Computed values

[r2SCAN-L] Cr3IrN (Pm-3m, no. 221): average DOS within approximately ±0.2 eV of the Fermi level = 1.233 states/eV per atom, near-E_F spin polarization = 13.63 %, maximum spin magnetic moment on a single atom = 0.437 μ_B
[PET-OMat-S (machine-learned potential)] MoCrSb4 (Cm, no. 8), under biaxial strain of +1.2% in the (001) plane: volume per atom = 21.4 Å³/atom
[r²SCAN] HfMn2Ga5 (I4/mmm, no. 139), AFM, alternating (101) planes: average DOS within approximately ±0.4 eV of the Fermi level = 0.588 states/eV per atom, maximum spin magnetic moment on a single atom = 3.542 μ_B, energy relative to the FM-initialized state = 278.4 meV per Mn atom
[r²SCAN] Ta5Mo3 (P4/mmm, no. 123): average DOS within approximately ±0.4 eV of the Fermi level = 0.891 states/eV per atom
[HISS] Zr2InN (P63/mmc, no. 194), uniaxial strain ∥ [0001]: +0.5%: average DOS within approximately ±0.2 eV of the Fermi level = 0.342 states/eV per atom, E_strained − E_unstrained = 0.372 meV per atom, uniaxial stress (tension positive) = 0.960 GPa
[LDA] Fe3Pt (Pm-3n, no. 223), parallel magnetic moments: volume per atom = 12.2 Å³/atom; vs observed: Fe3Pt (Pm-3m): volume 14.49 Å³/atom (diffraction)
[r²SCAN] MnCoSi2 (P21) (remark: doubtful: it includes the strain energy of another functional's geometry): ΔH_f = -0.35 eV/atom
[PET-OMat-S (machine-learned potential)] Cd4SnSe5 (R-3m): bulk elastic modulus = 56 GPa
[r²SCAN] CrCo2Ge (P4/mmm, no. 123), under biaxial strain of +1.6% in the (110) plane: volume per atom = 11.7 Å³/atom
[optB88-vdW] Cs3RbS2 (P-4m2): electron band mass = 0.34 m_e
[GGA-PBEsol] MgGeN2 (magnesium germanium nitride) (R-3m, no. 166): ΔH_f = -0.48 eV/atom
[GGA-PBEsol] Ca2Bi2O7 (C2/m, no. 12): volume per atom = 17.4 Å³/atom
[r²SCAN] alpha-strontium aluminate: electron band mass = 0.43 m_e
[MS1] Sc6In2ON (P4/mmm, no. 123): calculated E_g = 0.00 eV
[r2SCAN+rVV10] WTi2Se6 (P-6m2): average DOS within approximately ±0.2 eV of the Fermi level = 0.250 states/eV per atom
[GGA-PBEsol] TaCrIr6 (P4/mmm): ΔH_f = -0.42 eV/atom
[r²SCAN] Cu2O (copper(I) oxide) (P42/mnm, no. 136): volume per atom = 11.3 Å³/atom; vs observed: Cu2O (Pn-3m): volume 12.97 Å³/atom (diffraction)
[MVS] La2SnBr2 (P-3m1): harmonic mean of the directional hole effective masses = 0.724 m_e
[r²SCAN] SnSeTe, two-dimensional (2D) nanosheet: calculated E_g = 0.00 eV
[r²SCAN] WRh2Al3 (P4/mmm): volume per atom = 13.9 Å³/atom
[HSE06] CoSnO3 (R-3), -3% uniaxial strain along [0001]: lattice parameter a = 5.330 Å, c lattice constant = 13.67 Å, ρ_calc = 6.687 g cm⁻³, mean NN distance = 2.032 Å, d_min(Co–first shell) = 2.051 Å, longest Co–neighbour distance in the first coordination sphere = 2.225 Å
[MACE-MPA-0 (machine-learned potential)] BaLa2FeO6 (R-3, no. 148): G_H = 24.53 GPa, Hill-averaged Young's modulus = 64.48 GPa, C11 = 152.5 GPa, C12 = 65.15 GPa, C13 = 8.12 GPa, C33 = 90.67 GPa
[SevenNet-l3i5 (machine-learned potential)] ZnSnO3 (zinc metastannate) (R32, no. 155): ΔH_f = -1.50 eV/atom
[r2SCAN+rVV10] Ti2InN (R-3m): calculated E_g = 0.00 eV; vs observed: Ti2InN (Cr2AlC type, P63/mmc): band gap 0 eV (a metal, no gap)